Calculated properties

Within hybrid DFT (HSE06), a neutral In interstitial in In2Al4P5Sb (space group P3m1) (36-atom cell) is found to have a calculated largest spacing between adjacent energy levels near the Fermi level of 1.031 eV and a calculated HOMO-LUMO energy gap ΔEHL of 0.000 eV.
Within hybrid DFT (HSE06), the neutral thallium vacancy (VTl) (site 2 of 2) in SrTl2SnCl6 (space group R3, no. 146) (30-atom cell) is found to have a calculated largest spacing between adjacent energy levels near the Fermi level of 2.599 eV, a calculated HOMO-LUMO energy gap ΔEHL of 0.952 eV, a total spin magnetic moment of the cell of 1 μB and a largest local magnetic moment (spin contribution) of 0.310 μB.
Hf2SnGeO8 (space group Pmmm, no. 47) was studied in DFT (PBEsol), where its calculated largest spacing between adjacent energy levels near the Fermi level equals 1.903 eV and its calculated HOMO-LUMO energy gap ΔEHL equals 1.903 eV.
Hf4SSe3Te4 (space group Pm, no. 6) was studied in HSE06+D3(BJ), where its calculated largest spacing between adjacent energy levels near the Fermi level equals 0.208 eV and its calculated HOMO-LUMO energy gap ΔEHL equals 0.208 eV.
Carbon at the oxygen position (CO) (site 1 of 2) in Rh2O3(II)-type ferric oxide (1 in 24) was studied in HISS (remark: doubtful: the run may have ended in a false, metastable or unconverged electronic or spin state), where its calculated largest spacing between adjacent energy levels near the Fermi level equals 2.161 eV, its calculated HOMO-LUMO energy gap ΔEHL equals 2.161 eV and its total spin magnetic moment of the cell equals 50 μB. Experimentally, undoped Fe2O3 (R-3c) has a band gap of 2.1 eV (300 K).
Gold at the phosphorus position (AuP) in wurtzite-derived Mg2PN3 (25% Au) was studied in hybrid DFT (HSE06), where its calculated largest spacing between adjacent energy levels near the Fermi level equals 2.338 eV, its calculated HOMO-LUMO energy gap ΔEHL equals 1.313 eV, its total spin magnetic moment of the cell equals 2 μB and its largest local magnetic moment (spin contribution) equals 0.475 μB. Experimentally, undoped Mg2PN3 (Cmc21) has an optical gap of 5.0 eV (at an unstated temperature, by diffuse reflectance spectroscopy).
RbMgSbBr6 (space group P312) was studied in DFT (LDA), where its calculated largest spacing between adjacent energy levels near the Fermi level equals 2.974 eV and its calculated HOMO-LUMO energy gap ΔEHL equals 2.974 eV.
Neutral interstitial zirconium (Zr_i) in ZrTi2O6 (space group C2, no. 5) (36-atom cell) was studied in GW (G0W0 from r2SCAN), where its calculated largest spacing between adjacent energy levels near the Fermi level equals 3.387 eV and its calculated HOMO-LUMO energy gap ΔEHL equals 1.667 eV.
In substituting for Ga (site 1 of 5) in Ga5Al3P3As5 (space group P3m1) (1 in 15) was studied in r2SCANh, where its calculated largest spacing between adjacent energy levels near the Fermi level equals 1.837 eV and its calculated HOMO-LUMO energy gap ΔEHL equals 1.837 eV.
A neutral Te-on-S antisite (site 3 of 3) in In2Ga2S3Te (space group P3m1) (32-atom cell) was studied in DSH, where its calculated largest spacing between adjacent energy levels near the Fermi level equals 1.628 eV and its calculated HOMO-LUMO energy gap ΔEHL equals 1.628 eV.
Within r2SCAN+D3(BJ)-ATM, Sr3V2AsO7 (space group Cm, no. 8) (close pair) is found to have a calculated largest spacing between adjacent energy levels near the Fermi level of 0.864 eV and a calculated HOMO-LUMO energy gap ΔEHL of 0.675 eV.
Gallium at the germanium position (GaGe) (site 2 of 2) in BeZnGe2N4 (space group I-4, no. 82) (1 in 10) was studied in DFT (PBEsol), where its calculated largest spacing between adjacent energy levels near the Fermi level equals 2.387 eV and its calculated HOMO-LUMO energy gap ΔEHL equals 0.000 eV.
RbK2Mn2F7 (space group I4/mmm, no. 139) was studied in hybrid DFT (HSE06) (remark: not the ground state), where its calculated largest spacing between adjacent energy levels near the Fermi level equals 3.982 eV, its calculated HOMO-LUMO energy gap ΔEHL equals 3.982 eV and its largest local magnetic moment (spin contribution) equals 4.441 μB.
Within hybrid DFT (HSE06), the neutral sulfur vacancy (VS) (site 4 of 4) in Mg4Pb4S7Se (space group C2/m, no. 12) (32-atom cell) is found to have a calculated largest spacing between adjacent energy levels near the Fermi level of 0.837 eV and a calculated HOMO-LUMO energy gap ΔEHL of 0.837 eV.
Li substituting for In in chalcopyrite CuInS2 (space group I-42d) (12.5% Li) was studied in AK13, where its calculated largest spacing between adjacent energy levels near the Fermi level equals 1.250 eV and its calculated HOMO-LUMO energy gap ΔEHL equals 0.000 eV. Measurements on undoped CuInS2 (chalcopyrite, I-42d) find a band gap of 1.53 eV.
Tin at the germanium position (SnGe) in GeSi11 (space group R3, no. 146) (1 in 4) was studied in DFT (PBEsol), where its calculated largest spacing between adjacent energy levels near the Fermi level equals 0.269 eV and its calculated HOMO-LUMO energy gap ΔEHL equals 0.269 eV.
Neutral interstitial oxygen (O_i) in LaNiO6At (space group P312, no. 149) (27-atom cell) was studied in LC-ωPBE, where its calculated largest spacing between adjacent energy levels near the Fermi level equals 3.840 eV, its calculated HOMO-LUMO energy gap ΔEHL equals 3.840 eV, its total spin magnetic moment of the cell equals 2 μB and its largest local magnetic moment (spin contribution) equals 0.242 μB.
tetragonal zirconia was studied in optB86b-vdW, where its calculated largest spacing between adjacent energy levels near the Fermi level equals 4.069 eV and its calculated HOMO-LUMO energy gap ΔEHL equals 4.069 eV. As measured, ZrO2 (P42/nmc) has a band gap of 5.8 eV (tetragonal).
chalcopyrite CuGaTe2 (space group I-42d) was studied in DFT (LDA), where its calculated largest spacing between adjacent energy levels near the Fermi level equals 0.220 eV and its calculated HOMO-LUMO energy gap ΔEHL equals 0.220 eV. In the lab, it shows a band gap of 1.18 eV (chalcopyrite).
The neutral bromine vacancy (VBr) (site 2 of 2) in Fr4AuBr3 (space group Cmmm, no. 65) (32-atom cell) was studied in hybrid DFT (HSE06), where its calculated largest spacing between adjacent energy levels near the Fermi level equals 2.894 eV, its calculated HOMO-LUMO energy gap ΔEHL equals 0.369 eV, its total spin magnetic moment of the cell equals 1 μB and its largest local magnetic moment (spin contribution) equals 0.021 μB.
The neutral aluminum vacancy (VAl) (site 3 of 6) in GaAl6P4As3 (space group R3m, no. 160) (42-atom cell) was studied in M08-SO (remark: doubtful: the moment doesn't fit the electron count, so bands are partly filled on this k-mesh), where its calculated largest spacing between adjacent energy levels near the Fermi level equals 0.700 eV, its calculated HOMO-LUMO energy gap ΔEHL equals 0.000 eV, its total spin magnetic moment of the cell equals 1.5 μB and its largest local magnetic moment (spin contribution) equals 0.285 μB.
The neutral gallium vacancy (VGa) (site 2 of 2) in InGa3Al2N6 (space group P2, no. 3) (24-atom cell) was studied in hybrid DFT (HSE06), where its calculated largest spacing between adjacent energy levels near the Fermi level equals 0.431 eV, its calculated HOMO-LUMO energy gap ΔEHL equals 0.000 eV, its total spin magnetic moment of the cell equals 3 μB and its largest local magnetic moment (spin contribution) equals 0.533 μB.
The neutral lithium vacancy (VLi) in LiSr2AgO4 (space group P4/mmm, no. 123) (32-atom cell) was studied in PBE0, where its calculated largest spacing between adjacent energy levels near the Fermi level equals 2.009 eV, its calculated HOMO-LUMO energy gap ΔEHL equals 0.761 eV, its total spin magnetic moment of the cell equals 1 μB and its largest local magnetic moment (spin contribution) equals 0.170 μB.
Potassium at the strontium position (KSr) (8-fold site) in Sr2B2S5 (space group P1, no. 1) (1 in 8) was studied in DD-r2SCANH, where its calculated largest spacing between adjacent energy levels near the Fermi level equals 2.440 eV, its calculated HOMO-LUMO energy gap ΔEHL equals 2.097 eV, its total spin magnetic moment of the cell equals 1 μB and its largest local magnetic moment (spin contribution) equals 0.361 μB.